Formula; Space group; System; Theory; Result; measured
BCo6Sn2; Fm-3m; -; r2SCAN; "lattice constant a 7.491 Å; density 9.511 g/cm³; mean distance to the nearest neighbour 2.102 Å; shortest distance between two atoms 1.946 Å"; -
Ir3NiSc4; I4/mmm; Ru atom occupying an Ir lattice site (site 1 of 2), substituted fraction x = 1/12; r2SCAN; "lattice constant a 4.483 Å; lattice constant c 13.00 Å; mean distance from the doped site to its 8 nearest neighbours 2.750 Å; change in volume per atom -0.199 %"; -
CaAl2B2O7; R32; Ge substituting for Al, 1 in 8; HSE06; "lattice constant a 4.816 Å; lattice constant c 23.92 Å; mean distance from the doped site to its 4 nearest neighbours 1.907 Å; change in volume per atom 1.648 %"; -
BrFRb; Fmmm; -; HSE06; "lattice constant a 4.085 Å; lattice constant c 19.82 Å; density 3.704 g/cm³; mean distance to the nearest neighbour 2.542 Å; mean distance from Br to its 2 nearest neighbours 2.425 Å"; -
VRh6Ga; P4/mmm; Ru substituting for Rh (next to 8 Rh and 4 V), 1 in 24; r2SCAN; "lattice constant a 3.793 Å; lattice constant c 7.569 Å; mean distance from the doped site to its 12 nearest neighbours 2.649 Å; change in volume per atom 0.000 %"; -
Ag3Sn; Pm-3m; -; r2SCAN; lattice constant a 4.226 Å; -
MgO16W4Zn3; P2; Se atom occupying an O lattice site (site 8 of 8), substituted fraction x = 1/32; HSE06; "lattice constant a 6.778 Å; lattice constant b 5.928 Å; lattice constant c 6.921 Å; mean distance from the doped site to its nearest neighbour 2.342 Å; change in volume per atom 5.146 %"; -
IrMnZr; C2/m; -; PBEsol; "lattice constant a 8.674 Å; lattice constant b 5.301 Å; lattice constant c 4.863 Å"; -
CInSc3; R-3m; Tl atom occupying an In lattice site, substituted fraction x = 1/7; r2SCAN; "lattice constant a 6.423 Å; lattice constant c 7.868 Å; mean distance from the doped site to its 12 nearest neighbours 3.211 Å; change in volume per atom -0.055 %"; -
Sb2Se2Te; R3m; Be atom occupying a Sb lattice site (next to 3 Se and 3 Te), doped with 7.14% beryllium; r2SCAN+rVV10; "lattice constant a 4.086 Å; lattice constant c 29.80 Å; mean distance from the doped site to its 6 nearest neighbours 3.141 Å; change in volume per atom -0.889 %"; -
Si2Se; P21/m; -; r2SCAN+rVV10; "lattice constant a 3.906 Å; lattice constant b 3.605 Å; lattice constant c 9.922 Å; density 3.277 g/cm³; mean distance to the nearest neighbour 2.316 Å; mean distance from Se to its 2 nearest neighbours 2.320 Å"; -
BiSc4Te3; I4/mmm; Pb atom occupying a Bi lattice site, substituted fraction x = 1/4; r2SCAN; "lattice constant a 5.913 Å; lattice constant c 11.84 Å; mean distance from the doped site to its 6 nearest neighbours 2.912 Å; change in volume per atom -0.095 %"; -
thiospinel Co2NiS4; -; -; r2SCAN; lattice constant a 9.294 Å; a = 9.384 Å (powder)
IrNi7; Fm-3m; Co atom occupying a Ni lattice site (next to 2 Ir and 10 Ni), substituted fraction x = 1/28; PBEsol; "lattice constant a 7.051 Å; mean distance from the doped site to its 12 nearest neighbours 2.486 Å; change in volume per atom 0.016 %"; -
Cl8FeLi6; Fm-3m; -; r2SCAN; lattice constant a 10.20 Å; a = 10.293 Å (powder, X-ray diffraction)
AuHf2Ta; P4/mmm; Mn atom occupying a Ta lattice site, substituted fraction x = 1/8; r2SCAN; "lattice constant a 3.356 Å; lattice constant c 6.856 Å"; -
Nb2WMo; F-43m; -; r2SCAN; "lattice constant a 6.441 Å; density 11.57 g/cm³; mean distance to the nearest neighbour 2.789 Å; shortest distance between two atoms 2.789 Å"; -
RuCo6; R-3m; Fe substituting for Co (site 3 of 3), 16.7% Fe; PBEsol; "lattice constant a 2.516 Å; lattice constant c 42.35 Å; mean distance from the doped site to its 12 nearest neighbours 2.500 Å; change in volume per atom 1.075 %"; -
Sc3PTe; P21/m; Se substituting for Te, 1 in 6; r2SCAN; "lattice constant a 6.403 Å; lattice constant b 3.905 Å; lattice constant c 8.640 Å; mean distance from the doped site to its 8 nearest neighbours 2.986 Å; change in volume per atom -1.225 %"; -
CoIr2; C2/m; Mn atom occupying a Co lattice site, doped with 8.33% manganese; PBEsol; "lattice constant a 9.623 Å; lattice constant b 2.680 Å; lattice constant c 6.229 Å; mean distance from the doped site to its 12 nearest neighbours 2.621 Å; change in volume per atom 0.041 %"; -
Ge2HfTa2Ti; I4mm; Sc atom occupying a Ta lattice site, substituted fraction x = 1/10; r2SCAN; "lattice constant a 3.829 Å; lattice constant c 14.53 Å; mean distance from the doped site to its 12 nearest neighbours 2.912 Å; change in volume per atom 0.472 %"; -
F6NaRe; Fm-3m; Mo atom occupying a Re lattice site, substituted fraction x = 1/4; r2SCAN; "lattice constant a 8.306 Å; change in volume per atom 0.070 %"; -
ilmenite-type ZnSiO3; R-3; Mg substituting for Si, 1 in 14; r2SCAN; "lattice constant a 4.781 Å; lattice constant c 13.72 Å; mean distance from the doped site to its 6 nearest neighbours 2.015 Å; change in volume per atom 0.993 %"; -
KP3Zn4; R-3m; Se atom occupying a P lattice site (6-fold site), substituted fraction x = 1/12; r2SCAN; "lattice constant a 4.047 Å; lattice constant c 34.30 Å; mean distance from the doped site to its 6 nearest neighbours 2.709 Å; change in volume per atom 1.790 %"; -